crystal & space group & system & theory & volume [Å^3/atom] & experiment \\
\hline
orthorhombic BaSrPb₂O₆ & Imm2 & - & PET-MAD-S 1.6 (machine-learned potential) & 15 & - \\
monoclinic VHf₂TaO₈ & P2/m & - & GGA-PBE & 12 & - \\
sibirskite (CaHBO₃) & - & - & GGA-PBE & 11 & volume = 10.61 Å³/atom (diffraction) \\
orthorhombic Mn₂FeGe & Ama2 & [001] axis strained uniaxially by -4.5% & SevenNet-0 (machine-learned potential) & 12 & - \\
6H-CdI₂ & P3̄m1 & biaxially strained by -1.5% in the (0001) plane & PBE+D3(BJ) & 35 & unstrained CdI2 (P3m1): volume = 35.45 Å³/atom (diffraction) \\
orthorhombic GaAlAsBi & I2₁2₁2₁ & biaxially strained by -1% in the (001) plane & MACE-MPA-0 (machine-learned potential) & 28 & - \\
Pb2SbTaO6 & P4/mmm & at 8 GPa & PET-MAD-S 1.6 (machine-learned potential) & 14 & - \\
cubic CsO4Cl & F-43m & +1.6% biaxial strain in the (001) plane & PW91 & 21 & unstrained CsO4Cl (F-43m): volume = 21.01 Å³/atom (diffraction) \\
MgAgAs-type ScAuSn & - & [001] axis strained uniaxially by +1.5% & GGA-PBE & 23 & unstrained ScAuSn (F-43m): volume = 22.04 Å³/atom (diffraction) \\
orthorhombic TaNbAsP & Imm2 & biaxially strained by +1.5% in the (001) plane & MACE-MPA-0 (machine-learned potential) & 17 & - \\
tetragonal CoNiCu₂ & P4mm & - & DFT-LDA & 10 & - \\
Tl2Mn4O9 & C2/m & - & PBE+U & 14 & - \\
Li2ZrF6 & P-31m & -0.5% biaxial strain in the (0001) plane & CHGNet 0.3.0 (machine-learned potential) & 12 & unstrained Li2ZrF6 (P-31m): volume = 11.09 Å³/atom (diffraction) \\
orthorhombic SrHfO₃ & Imma & - & AM05 & 14 & - \\
InN & - & - & GGA-PBEsol & 16 & volume = 15.39 Å³/atom (diffraction) \\
rhombohedral ZnSiO₃ & R32 & [0001] axis strained uniaxially by +1.2% & rigid-ion Morse (force field) & 9 & unstrained ZnSiO3 (C2/c): volume = 11.05 Å³/atom (diffraction) \\